DFT results

Calculations on V₂Te (P4/nmm) with vdW-DF3-opt1 yield a V/N of 18 Å³ per atom. Calculations on InAl3SbAs3 (P3m1) (+1.5% biaxial strain in the (10-10) plane) with PET-OMat-S (machine-learned potential) yield a V/N of 27 Å³ per atom. With DFT-r2SCAN, we obtain for TaRh2B4 (Immm) (+1.5% uniaxial strain along [001]) a V/N of 10 Å³ per atom. With DFT-PBEsol, we obtain for RbBr₂ (C2/m) a V/N of 40 Å³ per atom. With DFT-PBEsol, we obtain for FeTaF₆ (Fm3̄m) (+1% uniaxial strain parallel to [001]) a V/N of 16 Å³ per atom. With AM05, we obtain for CrSi₂ (Fddd) (+3% (001) biaxial strain) a V/N of 12 Å³ per atom. Measurements on unstrained CrSi2 (P6422) find a volume of 12.02 Å³/atom (diffraction). With B3LYP, we obtain for stannite Cu₂ZnSiTe₄ (I4̄2m) (-0.75% uniaxial strain parallel to [110]) a V/N of 28 Å³ per atom. Calculations on TiZn₂Sn (P4/mmm) with DFT-HSE06 yield a V/N of 17 Å³ per atom. Calculations on ilmenite-type NaNbO3 (R-3) (-1% biaxial strain in the (0001) plane) with DFT-r2SCAN yield a V/N of 13 Å³ per atom. Measurements on unstrained NaNbO3 (R-3) find a volume of 12.83 Å³/atom (diffraction). With DFT-PBEsol, we obtain for Zn3CdSTe3 (Cm) a V/N of 27 Å³ per atom. With DFT (LDA), we obtain for In₂SeBr₄ (I4/mmm) a V/N of 30 Å³ per atom. Calculations on SnC (P4₂/mnm) (-0.5% uniaxial strain parallel to [001]) with rev-vdW-DF2 yield a V/N of 17 Å³ per atom.